Computed values

Task: estimate the DFT (LDA) result for trigonal Al2AsSb (P3m1, #156).
Answer: shear sound speed (polycrystalline) 2.934 km s⁻¹ and Debye temperature from elastic constants 331.0 K

Task: estimate the GFN1-xTB (tight binding) result for tetragonal GaAl4P2As3 (I-4m2, #119) (+0.75% uniaxial deformation along [110]).
Answer: atomic volume 21.8 Å^3/atom

Task: estimate the DFT-PBEsol result for MgLa2ZrO6 (R3).
Answer: atomic volume 13.1 Å^3/atom

Task: estimate the DFT-HSE06 result for Mn2AlIn (P4/mmm).
Answer: magnetic moment per atom 2.08 μB per atom

Task: estimate the DFT-PBEsol result for tetragonal Ba4SnP (P4/mmm, #123) (in the Sr4SnP lattice).
Answer: ρλ along the c-axis 29.31 10⁻¹⁶ Ω m²

Task: estimate the DFT-HSE06 result for Rh2O3(II)-type In2O3 (remark: without LO-TO splitting).
Answer: top zone-centre optical mode 627 cm⁻¹
Experiment gives In2O3 (cubic bixbyite, Ia-3) a highest zone-centre phonon of 628 cm⁻¹ (powder, 300 K, Raman scattering).

Task: estimate the r2SCAN+D3(BJ) result for MgZnHgCl6 (Cm) (remark: doubtful).
Answer: m_h* (harmonic average over directions) 1.221 m₀

Task: estimate the DFT-r2SCAN result for chalcopyrite CuAlSe2 (I-42d, #122) ((100) plane strained biaxially by +2%, remaining dimensions unchanged).
Answer: lowest Γ-point phonon frequency excluding acoustic modes (imaginary reported as negative) 66.24 cm⁻¹

Q: What does DFT-HSE06 give for rhombohedral YCoH6 (R-3m, #166)?
A: The c13 is 38.54 GPa, the c33 is 148.5 GPa, the c44 is 42.64 GPa, the isotropic Poisson ratio (VRH) is 0.229, the longitudinal sound speed in the polycrystalline material is 6.075 km s⁻¹ and the shear sound speed (polycrystalline) is 3.603 km s⁻¹.

Task: estimate the DFT-HSE06 result for cubic SrTeF6 (Fm-3m, #225).
Answer: calculated min. direct gap 5.693 eV

Task: estimate the DFT-HSE06 result for cubic CaLaPdZn (F-43m, #216) (in the CaLaPdAu lattice).
Answer: calculated electronic band gap 0.00 eV

Q: What does DFT-PBEsol give for MgZn3TeSe3 (Pm) (on the lattice of CdZn3TeSe3)?
A: The lowest Γ-point phonon frequency excluding acoustic modes (imaginary reported as negative) is 50.59 cm⁻¹.

Task: estimate the DFT-HSE06 result for rock salt InAs (Fm-3m, #225) (-1% equibiaxial strain in (001)).
Answer: atomic volume 22.5 Å^3/atom
Measurements on unstrained InAs (F-43m) find a volume of 27.79 Å³/atom (diffraction).

Q: What does BLYP give for Ti4TaV3Mn2 (Amm2) (remark: doubtful: it includes the strain energy of another functional's geometry)?
A: The enthalpy of mixing ΔH_mix from the I4/mmm end members Ti2V2Mn and Ti2Ta2Mn is 25.67 meV per atom.

Task: estimate the SG4 result for orthorhombic TiIr2 (Cmmm, #65).
Answer: density of electronic states g(E) within roughly 0.2 eV on either side of the Fermi level 0.588 states/eV per atom

Q: What does PET-OMAD-S (machine-learned potential) give for rhombohedral Cd5SSe3Te (R3m, #160) (pressure: 8 GPa) (remark: without LO-TO splitting)?
A: The top zone-centre optical mode is 323 cm⁻¹.